DFT results

SevenNet-l3i5 (machine-learned potential) predicts that rutile germania (P4₂/mnm) (remark: without LO-TO splitting) has a top zone-centre optical mode of 793 cm-1. As measured, GeO2 (P42/mnm) has a highest zone-centre phonon of 870 cm⁻¹ (rutile, single crystal, nonpolarized backscattering Raman). DFT-PBEsol gives the hafnium tantalum silicide HfTaSi₂ (R3̄m) (-2% uniaxial strain along [11-20]) a volume of 17.5 A^3/atom. DFT-r2SCAN predicts that Fe7Co (P-6m2) (at 4 GPa) has a theoretical electronic band gap of 0.00 eV. PET-OMat-S (machine-learned potential) predicts that Li₂Ta₂P₃Cl₃ (Amm2) has a heat of formation of -0.67 eV atom⁻¹. DFT-PBEsol gives Pb2HgSn2Te5 (P4mm) a volume of 30.4 A^3/atom. DFT-r2SCAN predicts that intermetallic Li₂AuBi (F4̄3m) has a lattice constant a of 6.742 Å, a ρ of 9.100 g/cm^3 and an average nearest-neighbor distance ⟨dNN⟩ of 2.919 Å. Experimentally, it has a = 6.65 Å (fcc, 16 atoms per cell, sample contained a second phase, X-ray diffraction). SevenNet-l3i5 (machine-learned potential) predicts that BaSrTbTaO₆ (F4̄3m) (remark: without LO-TO splitting) has a top zone-centre optical mode of 817 cm-1. HSE03 gives alpha-beryllium chloride (Ibam) a theoretical minimum vertical band gap of 7.854 eV. PET-OMat-S+D3(BJ) (machine-learned potential) gives cadmium telluride (remark: without LO-TO splitting) a top zone-centre optical mode of 139 cm-1. Measurements on CdTe (F-43m) find a highest zone-centre phonon of 141 cm⁻¹ (Raman scattering). DFT-r2SCAN predicts that ordered PbTi₀.₅Hf₀.₅O₃ (P4/mmm) (at 2 GPa) (remark: doubtful) has a CBM effective mass of 0.79 m₀. MACE-MPA-0 (machine-learned potential) gives ordered GeS₀.₅Se₀.₅ (C2/m) a volume of 21.5 A^3/atom. LDA+SOC predicts that Ga4C (P-43m) (at 4 GPa) has a theoretical electronic band gap of 0.00 eV. r2SCAN+D3(BJ) gives ordered In₀.₅Ga₀.₅Se₀.₅Te₀.₅ (P6₃mc) a directionally averaged hole effective mass (harmonic mean) of 0.243 m₀. DFT (LDA) predicts that SiSbI (P3m1) has a density of states within about 0.2 eV of the Fermi energy of 0.459 states/eV per atom and a mean Fermi velocity ⟨vF⟩ of 5.582 10⁵ m/s. SevenNet-0 (machine-learned potential) gives intermetallic Ca₂HfMnBi₄ (P4̄m2) a bulk modulus of 43 GPa. PET-OMat-S (machine-learned potential) gives Ga6N5P (P3m1) a VRH shear modulus G of 81.92 GPa, a Hill-averaged Young's modulus of 204.4 GPa, an elastic stiffness c11 of 240.9 GPa, an elastic stiffness c12 of 81.34 GPa, an elastic stiffness c13 of 69.19 GPa and an elastic stiffness c33 of 297.3 GPa.